Computed values

r2SCAN predicts that Te-site Bi in ordered Hg₀.₅Zn₀.₅Te (space group P4̄m2) (25% Bi doping) has a theoretical gap between filled and empty levels of 0.000 eV.
PET-OMAD-S (machine-learned potential) predicts that the ordered TiSe₀.₅S₀.₅ (100) surface (space group Imm2) (d_slab = 5.0 Å) has a surface energy of 1.4 J/m2.
PBE predicts that the ordered Ge₀.₂Si₀.₈ (100) surface (space group C2/m) (d_slab = 16.9 Å, hydrogen termination) has an electron affinity of 3.8 eV.
PET-OMat-S (machine-learned potential) gives a neutral Te-on-Tl antisite in TlBiSeTe (space group R3m) (28-atom cell, chemical potentials of the pure elements) a defect formation energy of 1.6 eV.
PBE gives D03-ordered triiron aluminide a density of states within about 0.2 eV of the Fermi level of 0.902 states/eV per atom, a mean Fermi velocity of 2.546 10⁵ m/s, a spin polarisation near the Fermi level of -48.11 % and a largest spin moment on one atom of 2.393 μB. When it is measured, the ordered moment is 2.14 μB (D03, for Fe, the other Fe site, not Fe1).
HSE06 gives a neutral Ge-on-Mg antisite (next to 3 Ge and 1 Si) in Mg4SiGe (space group R-3m) (under +1.6% of biaxial strain in the (0001) plane ({111} on the underlying cubic axes), 24-atom cell) (remark: doubtful: the step to a band edge, which was taken from another method's bands, may not hold here) a theoretical gap between filled and empty levels of 0.000 eV.
PBE gives Sr₂TlAsI₂ (space group P6̄m2) (at a (0001) biaxial strain of +0.75%, indices referred to the ordered structure's axes) a lattice constant a of 4.601 Å and a lattice constant c of 12.91 Å.
PBEsol gives the W₂Co₂BP (010) surface (space group Pmn2₁) (d_slab = 17.5 Å) a theoretical band gap of 0.0 eV.
HSE06@PBE gives NaBiSSe (space group R3m) a theoretical smallest direct gap of 2.057 eV.
PBEsol gives Nb₂Se₈I (space group I422) a theoretical band gap of 0.0 eV.
PBE gives the (11-20) surface of BeGeAs2 (space group R3m) (7.7 Å film) a mean distance to the nearest neighbour of 2.291 Å, a distance between the film's outermost nuclei of 6.268 Å and a shortest distance between two atoms of 2.191 Å.
PBE+D3(BJ) predicts that a sheet of Bi2InSbTe6 (space group Cm) (1 layer) has an energy of formation of -0.1 eV/atom.
PET-OMAD-S (machine-learned potential) predicts that cubic SrTiO3 (space group Pm-3m) has a volume of 12 Å³/atom. In the lab, it shows a volume of 11.91 Å³/atom (diffraction).
PBEsol gives a neutral Ga-on-Se antisite in a sheet of ordered GaSe₀.₅S₀.₅ (32-atom supercell) a largest spin moment on one atom of 0.127 μB.
PBE predicts that the (11-20) surface of InGaPSb (space group P3m1) (6.3 Å film) has an ionization energy of 4.9 eV.
LDA predicts that BiInSe₃ (space group C2/m) has a bulk modulus of 41 GPa.
PBEsol gives the Na₂Be₂O₃ (001) surface (space group P2₁/c) (d_slab = 4.9 Å) an ionization energy of 4.7 eV.
PBEsol gives the (100) surface of Ag2NiSn (space group Pmn21) (9.1 Å film) a work function of 4.6 eV.
PBE predicts that MgZn₂As₂P₄ (space group P4̄2m) has an energy of formation of 0.0 eV/atom.
HSE06 predicts that MgCdTe2 (space group I-42d) has a theoretical band gap of 2.5 eV.
r2SCAN predicts that InGaAl₄P₄As₂ (space group C2) has a mean electronic relative permittivity of 8.404 and a long-wavelength refractive index (mean over directions) of 2.899.
PBE predicts that a neutral O-site vacancy (site 2 of 6) in ordered Hf₀.₂₅Zr₀.₇₅O₂ (space group Pmm2) (24-atom cell, chemical potentials of the pure elements) (remark: doubtful: it includes the strain energy of another functional's geometry) has a defect formation energy of 5.7 eV.
WC predicts that a freestanding sheet of TiSn₂S₆ has an electron affinity of 5.8 eV.
MACE-MPA-0+D3(BJ) (machine-learned potential) gives ordered MgZnSn₀.₅Si₀.₅O₄ (space group Imm2) a shear modulus (Hill average) of 63.40 GPa, a Young's modulus (Hill average) of 168.4 GPa, a highest zone-centre vibration of the computed cell of 746.8 cm⁻¹, an energy of mixing from Mg4SnSiO8 and Zn4SnSiO8 in the F-43m structure of -6.231 meV/atom, a Poisson's ratio (Hill average) of 0.328 and a longitudinal speed of sound in a polycrystal of 7.038 km/s.
MEAM (force field) gives the CoPd (100) surface (space group Pmmn) (d_slab = 4.0 Å) a surface energy of 2.0 J/m2.
LDA predicts that NaCl-type aluminum arsenide has a density of states within about 0.4 eV of the Fermi level of 0.376 states/eV per atom.
PBEsol predicts that a neutral interstitial H atom in ordered Al₀.₅In₁.₅S₃ (space group R3) (30-atom supercell) has a largest shift of a host atom of 0.253 Å.
PBEsol gives the (10-10) surface of Ti3CN2 (space group P-3m1) (5.2 Å film) a density of states within about 0.2 eV of the Fermi level of 0.498 states/eV per atom.
MS2 gives Si-site Ga (next to 3 Ge and 1 Si) in GeSi₂ (space group P3m1) (substituted fraction x = 1/16) (remark: doubtful: it includes the strain energy of another functional's geometry) a substitution energy of 0.7 eV.
rev-vdW-DF2 gives LaRu₂Al₂B (space group P4/mmm) a density of states within about 0.4 eV of the Fermi level of 0.408 states/eV per atom.
PBEsol gives a slab model of the (101) surface of BaMn₂P₂ (thickness ≈ 7 Å) a net moment of 0.8 μB/atom.
PBEsol gives ordered MgSn₀.₅Ge₀.₅N₂ (space group Pc) a density of 4.781 g/cm³, a mean distance to the nearest neighbour of 1.964 Å, a lattice constant a of 5.643 Å, a lattice constant b of 6.752 Å, a lattice constant c of 5.630 Å and a β of the conventional cell of 106.6 °.